Crystal; Space group; System; Functional; Remark; Result; expt.
monoclinic Fe3PtNi2 intermetallic; #12; (100)-oriented surface, 3.8 Å slab; EAM (force field); -; γ_surf 2.2 J/m2; -
tetragonal titanium oxide Ti4O5; #87; -; DFT (PBE); -; heat of formation -2.7 eV/atom; -
monoclinic ordered BiSbSe0.5Te2.5; #8; -; SevenNet-l3i5+D3(BJ) (machine-learned potential); without LO-TO splitting; maximum zone-center phonon frequency (no LO-TO splitting) 165 1/cm; -
BiSb3S3Te3; -; two-dimensional structure; DFT (PBEsol); doubtful; E_vac − E_VBM 5.3 eV; -
tetragonal rubidium copper hafnium nitride RbCuHfN2; #115; Zn_Cu defect, 1 out of 6; DFT (PBE); -; theoretical occupied-unoccupied gap 0.000 eV; -
MgHf2O5; Cmcm; (010) surface, 10.3 Å film; DFT (PBE); -; E_vac − E_VBM 7.1 eV; -
chromium oxybromide; -; two-dimensional structure; DFT (r2SCAN); -; E_vac − E_CBM 4.6 eV; -
monoclinic Ga2AlB3P6; #8; -; PET-MAD-S 1.6+D3(BJ) (machine-learned potential); -; V/N 16 Å^3/atom; -
monoclinic silver copper oxide AgCuO2; #12; (010)-oriented surface, 4.2 Å slab; DFT (PBE); -; γ_surf 1.4 J/m2; -
rhombohedral ordered Ga0.5Al0.5P; #160; Sn_P defect (next to 3 Al and 1 Ga), biaxially strained by +4.5% in the (0001) plane ({111} in cubic notation), substituted fraction 1/14; PW91; -; "M_tot per cell 0.926 μB; largest atomic spin magnetic moment 0.252 μB"; -
Cu2InAlO4; P-6m2; N substituting for O (site 4 of 4), 4.17% N; WC; doubtful; "M_tot per cell 0.394 μB; largest atomic spin magnetic moment 0.065 μB"; -
Ge3SSeTe; P3m1; -; DFT (PBEsol); without LO-TO splitting; maximum zone-center phonon frequency (no LO-TO splitting) 216 1/cm; -
trigonal indium gallium phosphide In2GaP3; #156; (11-20)-oriented surface, 6.1 Å slab; PET-OMAD-S (machine-learned potential); -; γ_surf 0.7 J/m2; -
hexagonal gallium selenide; #194; -; MS2; doubtful: it includes the strain energy of another functional's geometry; heat of formation -0.3 eV/atom; GaSe (phase not stated): formation enthalpy = -38 kcal/mol, or -0.824 eV/atom (298 K)
rhombohedral ordered Cd0.4Zn0.6S0.8Se0.2; #160; (11-20)-oriented surface, 5.9 Å slab; DFT (r2SCAN); -; E_vac − E_VBM 6.1 eV; -
orthorhombic barium titanate; -; Vac_Ti[0] defect, (001)-oriented, in-plane biaxial strain of +2.4%, supercell size 30 atoms; DFT-LDA; -; "theoretical widest band gap in the vicinity of the Fermi level 2.460 eV; theoretical occupied-unoccupied gap 0.000 eV"; undoped BaTiO3 (P4mm): band gap = 3.2 eV
trigonal SnHfS3Se; #156; Sn_i[0] defect, 24-site supercell; PBE+D3(BJ); -; largest displacement magnitude among host-lattice atoms 0.396 Å; -
Si2TeS3; C2; -; SevenNet-l3i5 (machine-learned potential); -; bulk modulus B 22 GPa; -
tetragonal lithium indium oxide; -; Li_In[0] defect, (001)-oriented, in-plane biaxial strain of +1.2%, supercell size 32 atoms; DFT (r2SCAN); -; "M_tot per cell 2 μB; largest atomic spin magnetic moment 0.208 μB"; -
wurtzite indium nitride; -; (10-10)-oriented surface, 9.3 Å slab; hybrid DFT (HSE06); -; theoretical energy band gap 1.0 eV; bulk InN (P63mc): band gap = 0.7 eV (photoluminescence)
hexagonal ordered InSe0.5S0.5; #186; two-dimensional structure, 2 ML; optB88-vdW; doubtful; E_vac − E_VBM 6.3 eV; -
CuPt-ordered InP0.5As0.5; -; -; hybrid DFT (HSE06); -; theoretical min. direct gap 0.808 eV; -
Li2CuAlAs2; R3m; (11-20) surface, 4.1 Å film; PET-MAD-S 1.6 (machine-learned potential); -; γ_surf 0.6 J/m2; -
monoclinic molybdenum rhenium selenide MoReSe4; #8; -; MACE-MPA-0 (machine-learned potential); doubtful: it includes the strain energy of another functional's geometry; heat of formation -0.4 eV/atom; -